When InSe (layered, R3m) is measured, the electron affinity is 4.45 eV (few layers).
Q: What does PBE+D3(BJ) give for an atomically thin sheet of β-InSe (thickness of 2 layers)?
A: The E_vac − E_CBM is 4.59 eV.